According to r2SCAN, Cd3Zn3S2Se4 (space group P3m1) (+1.6% uniaxial strain along [1-100]) (remark: without LO-TO splitting) has a top zone-centre optical mode of 320 cm-1.
At the r2SCAN level, orthorhombic Ca2PtO4 (space group Pbam, orthorhombic) (remark: without LO-TO splitting) shows a top zone-centre optical mode of 604 cm-1.
At the r2SCAN level, rhombohedral PdPt2As2 (space group R-3m, rhombohedral) (remark: without LO-TO splitting) shows a top zone-centre optical mode of 208 cm-1.
According to r2SCAN+D4, tetragonal cadmium gallium oxide (space group P-42m, tetragonal) (ε_biax = -1.2% in the (001) plane) (remark: without LO-TO splitting) has a top zone-centre optical mode of 695 cm-1.
At the PBEsol level, rhombohedral ordered MgS0.25Te0.75 (space group R3m, rhombohedral) (remark: without LO-TO splitting) shows a top zone-centre optical mode of 358 cm-1.
According to PET-MAD-S 1.6 (machine-learned potential), Li2CaSiS4 (space group I-42m) (remark: without LO-TO splitting) has a top zone-centre optical mode of 516 cm-1.
At the r2SCAN level, ZrIrAuAl (space group F-43m) (remark: without LO-TO splitting) shows a top zone-centre optical mode of 233 cm-1.
According to PBEsol, rhombohedral LuCoH6 (space group R-3m, rhombohedral) (ε_biax = +0.75% in the (0001) plane) (remark: without LO-TO splitting) has a top zone-centre optical mode of 2008 cm-1.
According to r2SCAN+rVV10, monoclinic SnGe3Se3Te (space group Pm, monoclinic) (-2.4% (001) biaxial strain, out-of-plane dimension fixed) (remark: without LO-TO splitting) has a top zone-centre optical mode of 225 cm-1.
According to PBEsol, orthorhombic MnCo (space group Pmma, orthorhombic) (ε_biax = +1% in the (001) plane) (remark: without LO-TO splitting) has a top zone-centre optical mode of 304 cm-1.
At the PBEsol level, orthorhombic dicadmium stannate (space group Pbam, orthorhombic) (remark: without LO-TO splitting) shows a top zone-centre optical mode of 587 cm-1.
According to r2SCAN, BaCuP (space group P63/mmc) (remark: without LO-TO splitting) has a top zone-centre optical mode of 227 cm-1.
According to MACE-MPA-0 (machine-learned potential), tetragonal SrMg2P2 (space group I4/mmm, tetragonal) (remark: without LO-TO splitting) has a top zone-centre optical mode of 316 cm-1.
At the PBEsol level, cubic BaCaAgBi (space group F-43m, cubic) (remark: without LO-TO splitting) shows a top zone-centre optical mode of 129 cm-1.
According to PBEsol, orthorhombic ScCuHfS4 (space group Imma, orthorhombic) (remark: without LO-TO splitting) has a top zone-centre optical mode of 379 cm-1.
In the lab, unstrained Al5C3N (P63mc) shows a highest zone-centre phonon of 855 cm⁻¹ (powder, Raman backscattering). According to r2SCAN, Al5C3N (space group P63mc) (-1.5% biaxial strain in the (10-10) plane) (remark: without LO-TO splitting) has a top zone-centre optical mode of 929 cm-1.